Computed values

When Ca2GeO4 (space group P21/c) is calculated with DFT (PBEsol) (remark: without LO-TO splitting), the highest-frequency Γ mode without LO–TO splitting is 787 cm-1.
When FeSb3 (space group Im-3) is calculated with SevenNet-0 (machine-learned potential), the bulk modulus B is 79 GPa. Experiment gives FeSb3 (Im-3) a bulk modulus of 86 GPa (skutterudite (CoAs3 type), powder, high-pressure XRD).
When triclinic Sn2SiGeO8 (space group P1) ((010)-plane biaxial strain: -0.8%) is calculated with PBE0, the calculated band gap is 5.04 eV.
We ran DFT (r2SCAN) on tetragonal Cr2CN (space group P4/mmm) (pressure: 8 GPa) and found that its magnetization M is 1.07 μB/atom.
We ran DFT (PBE) on monoclinic NaLiAl2O4 (space group Pc) ((100)-plane biaxial strain: +2%) and found that its effective mass of electrons is 0.45 m_0.
When cubic Mg2CdWTe6 (space group Fm-3m) is calculated with DFT (PBE), the electronic DOS in a window of about ±0.2 eV centered on the Fermi energy is 0.990 states/eV per atom.
We ran SevenNet-l3i5 (machine-learned potential) on cubic MgZrRuZn (space group F-43m) and found that its heat of formation is -0.26 eV/atom.
When orthorhombic CaCoF4 (space group Cmmm) is calculated with PET-OMat-S (machine-learned potential), the Hill shear modulus is 28.79 GPa and the Young's modulus (Voigt–Reuss–Hill average) is 77.03 GPa.
We ran PET-OMat-S (machine-learned potential) on cubic LiScAuSn (space group F-43m) and found that its mean atomic volume is 18.9 A^3/atom.
We ran DFT (PBE) on hexagonal HfNbN2 (space group P-6m2) and found that its bulk modulus B is 282 GPa.
We ran rigid-ion Morse (force field) on orthorhombic Ti2Sn3O10 (space group Cmmm) and found that its mean atomic volume is 11.3 A^3/atom.
We ran DFT (PBE) on rhombohedral LuAl3O6 (space group R3) and found that its bulk modulus B is 188 GPa.
When hexagonal LuFe6Ge3Si3 (space group P-6m2) (under uniaxial strain of +2.4% in the [0001] direction, other dimensions fixed) is calculated with SevenNet-l3i5 (machine-learned potential), the energy relative to the unstrained structure is 8.334 meV/atom and the uniaxial tensile stress (negative in compression) is 8.171 GPa.
We ran PW91+U on cubic Ca3NbO4 (space group Pm-3m) and found that its calculated band gap is 0.00 eV.
When rhombohedral PbSnS2 (space group R-3m) is calculated with DFT (PBEsol), the mean atomic volume is 24.7 A^3/atom.
When Sr3FeV2O9 (space group P-3m1) is calculated with PBE+U, the heat of formation is -2.74 eV/atom.
We ran r²SCAN+rVV10 on WMoSe4 (space group P-6m2) (+4.5% biaxial strain in the (0001) plane) and found that its energy relative to the unstrained structure is 55.69 meV/atom and its direction-averaged in-plane stress σip (positive for tension) is 9.041 GPa.
We ran r²SCAN+D4 on monoclinic BiSb3Te6 (space group Pm) (-2% [010] uniaxial strain) (remark: doubtful: the gap is so narrow that the bands may be crossed or inverted) and found that its calculated smallest valence-to-conduction band gap at the same k-point is 0.029 eV. As measured, unstrained BiSb3Te6 (alloy, R-3m) has a band gap of 0.17 eV (FTIR absorption edge).
We ran PBE+U on monoclinic GdPdSi3 (space group P2/m) and found that its heat of formation is -0.63 eV/atom.
We ran DFT (LDA) on cubic cadmium sulphide (space group F-43m) and found that its Hill shear modulus is 18.92 GPa, its Young's modulus (Voigt–Reuss–Hill average) is 52.06 GPa, its C11 is 84.24 GPa, its C12 is 62.50 GPa and its C44 is 27.43 GPa. In the lab, CdS (P63mc) shows a Young's modulus of 45 GPa. In the lab, CdS (hexagonal, P63mc) shows a shear modulus of 15 GPa (293 K, polycrystal average from single-crystal data).
When rhombohedral Sn2Ge2SSe3 (space group R-3m) ((0001)-plane biaxial strain: +0.8%) is calculated with DFT (PBEsol), the mean atomic volume is 23.3 A^3/atom.
We ran DFT (PBEsol) on monoclinic YLuTa2O8 (space group P2) (+2.4% equibiaxial strain in (010), other strain components zero) and found that its effective mass of electrons is 1.90 m_0.
When cubic DyAl (space group Pm-3m) is calculated with DFT (PBEsol), the mass per unit volume is 6.998 g/cc, the average distance from each atom to its closest neighbor is 3.080 Å, the lattice constant a is 3.556 Å and the ⟨d⟩ from the Dy site to its 8 NNs is 3.080 Å. Experimentally, DyAl (Pm-3m) has a = 3.683 Å (CsCl type, X-ray diffraction). Experimentally, DyAl (rhombic, Pbcm) has a density of 6.783 g/cm³ (X-ray density).
We ran DFT (LDA) on TiO2-II (space group Pbcn) (-1% uniaxial strain along [001]) and found that its energy relative to the unstrained structure is 0.918 meV/atom and its uniaxial tensile stress (negative in compression) is -2.695 GPa.